First-principles data

1. zinc-blende GaN, pressurized to 12 GPa: hybrid DFT (HSE06) volume 10.8 Å³/atom; vs observed: GaN (P63mc) at ambient pressure: volume 11.52 Å³/atom (diffraction)
2. ordered Mg0.4Cd0.6S in No. 8: DFT (r2SCAN) highest zone-centre vibration of the computed cell 349.8 cm⁻¹
3. K3H2F in P-3m1: GW (G₀W₀@r2SCAN) computed band gap 6.48 eV
4. InP, under +3.6% shear between [001] and [110]: r2SCAN+D3(BJ) energy relative to the unstrained cell 4.805 meV/atom, shear stress 1.684 GPa
5. NbTi3C4 in No. 65: DFT (LDA) density of states within about 0.2 eV of the Fermi level 0.254 states/eV per atom
6. Ca2RhCuGa in No. 44: PET-OMat-S (machine-learned potential) shear modulus (Hill average) 28.93 GPa, Young's modulus (Hill average) 74.79 GPa, Poisson's ratio (Hill average) 0.293, longitudinal speed of sound in a polycrystal 4.433 km/s, transverse speed of sound in a polycrystal 2.400 km/s, elastic Debye temperature 289.4 K
7. VAu3Cu2 in No. 123: DFT (PBEsol) (remark: not the ground state; doubtful) bulk modulus 179 GPa
8. MnCo4 in No. 87: DFT (PBEsol) (remark: doubtful) bulk modulus 202 GPa
9. Sr2IrAuC in No. 123: DFT (PBEsol) phonon-limited resistivity at 300 K 14.7 μΩ cm
10. alpha-SnS, -3.6% (010) biaxial strain: DFT (r2SCAN) lattice constant a 10.94 Å, lattice constant b 4.041 Å, lattice constant c 4.385 Å, density 5.167 g/cm³, mean distance to the nearest neighbour 2.622 Å, shortest distance from S to its first shell of neighbours 2.622 Å; vs observed: SnS (Pnma): a = 11.32, b = 4.05, c = 4.242 Å (diffraction, on the paper's own axes); unstrained SnS (herzenbergite, Pnma): density 5.22 g/cm³
11. Ti2PtPdGa2 in No. 187, pressurized to 4 GPa: DFT (r2SCAN) volume 14.8 Å³/atom
12. Ba2PtAu in No. 38, pressurized to 3 GPa: SevenNet-l3i5 (machine-learned potential) volume 30.4 Å³/atom
13. ordered Sn0.5Ge0.25Si0.25 in No. 25: SCAN (remark: doubtful: it includes the strain energy of another functional's geometry) energy of formation 0.14 eV/atom
14. BeZn4S3Te2 in No. 160: SevenNet-l3i5 (machine-learned potential) energy of formation -0.58 eV/atom
15. ZnCdSSe in Cm: DFT (PBEsol) volume 23.5 Å³/atom
16. B5N4P in Imm2: r2SCAN-L computed smallest direct gap 0.791 eV